Computed values

| Crystal | Space group | System | Method | Remark | Result | measured |
|---|---|---|---|---|---|---|
| KNaTa2O6 | Fm-3m | (001) biaxial strain, ε = -3% | LDA | - | calculated lowest direct band-gap energy E_dir 2.187 eV | - |
| BaZnSi | P63/mmc | - | TM | - | volume per atom 26 Å³ per atom | volume 26.90 Å³/atom (diffraction) |
| CaCdRuZn3 | R3m | - | vdW-DF-cx | doubtful: it includes the strain energy of another functional's geometry | alloy formation enthalpy from the R-3m parent compounds Ca2RuZn3 and Cd2RuZn3 -68.80 meV/atom | - |
| PbMgSnS3 | Imm2 | - | r2SCAN | without LO-TO splitting | ω_max(Γ) 252 1/cm | - |
| delafossite AgInO2 | - | uniaxial strain ε = +2.4% along [1-100] | HSE06 | - | volume per atom 15 Å³ per atom | unstrained AgInO2 (R-3m): volume 14.63 Å³/atom (diffraction) |
| tetragonal perovskite BaTiO3 | - | (110) biaxial strain, ε = -2.4% | PBEsol | - | calculated bandgap 1.8 eV | BaTiO3 (P4mm): band gap 3.3 eV (n-type) |
| Ag2CuAsTe4 | I-4 | +2% (110) biaxial strain, out-of-plane dimension fixed | r2SCAN | without LO-TO splitting | ω_max(Γ) 185 1/cm | - |
| 1T-MnSe2 | - | (0001) biaxial strain, ε = +2.25% | MS-PBEl | - | calculated bandgap 0.0 eV | - |
| ZrPdCuSn | F-43m | - | vdW-DF3-opt1 | - | DOS near EF (about ±0.2 eV) 0.358 states/eV per atom; average band velocity magnitude at EF 6.374 10⁵ m/s | - |
| CaAu2In2 | I4/mmm | - | PBEsol | - | ρλ along the c-axis 11.34 10⁻¹⁶ Ω m² | - |
| CsKAuP | P21/m | - | B3LYP | - | calculated bandgap 1.8 eV | - |
| Ag2ZnSnS4 | Pc | +1.5% biaxial strain in the (001) plane | HSE06 | - | volume per atom 24 Å³ per atom | - |
| Mg2BN2I | C2/c | - | HSE06 | - | ρ_calc 3.613 g/cm^3; average nearest-neighbor distance ⟨dNN⟩ 1.860 angstrom; a-axis lattice constant 9.399 angstrom; unit cell dimension b 6.762 angstrom; c-axis lattice parameter 6.583 angstrom; β angle of the conventional unit cell 109.7 degrees | - |
| Sb3Al2AsN2P2 | Cm | - | HSE06 | - | calculated bandgap 0.0 eV | - |
| ScNiRh2B2 | Cccm | - | PBEsol | doubtful: the cell and its end members may not have kept one structure | alloy formation enthalpy from the P6/mmm parent compounds ScRh3B2 and ScNi3B2 7.545 meV/atom | - |
| Ga2AlPBi2 | Imm2 | - | PET-OMAD-S (machine-learned potential) | - | volume per atom 27 Å³ per atom | - |
| Li2Pb | Cmcm | - | MACE-MPA-0 (machine-learned potential) | - | lowest optical phonon frequency at Γ (imaginary shown as negative) 31.85 1/cm | - |
| Ga2AlIn2As5 | R3m | - | r2SCAN | - | ρ_calc 5.114 g/cm^3; average nearest-neighbor distance ⟨dNN⟩ 2.500 angstrom; a-axis lattice constant 4.131 angstrom; c-axis lattice parameter 50.81 angstrom; average distance from the As site to its 4 nearest neighbors 2.535 angstrom | - |
| MgCdSe2 | Cm | - | PBEsol | - | frequency of the highest optical mode at Γ in the computed cell 288.8 1/cm; alloy formation enthalpy from the F-43m parent compounds CdSe and MgSe 1.763 meV/atom | - |
| Zr2Al | I4/mcm | - | LDA | - | volume per atom 20 Å³ per atom | - |
| Al2GaB2P5 | Cm | uniaxial strain ε = +4.5% along [010] | PET-OMAD-S (machine-learned potential) | - | E_strain 14.95 meV/atom; σ (uniaxial, tension positive) 6.389 GPa | - |
| Ir6Zn3ZrAl2 | Immm | (100) biaxial strain, ε = +0.75% | PBEsol | - | volume per atom 14 Å³ per atom | - |
| BaAu2Sn | R-3m | - | PBEsol | - | lowest optical phonon frequency at Γ (imaginary shown as negative) 58.09 1/cm | - |
| Nb2O2IBr3 | P1 | +1% uniaxial strain along [010] | CHGNet 0.3.0+D3(BJ) (machine-learned potential) | - | E_strain 0.506 meV/atom; σ (uniaxial, tension positive) 0.369 GPa | - |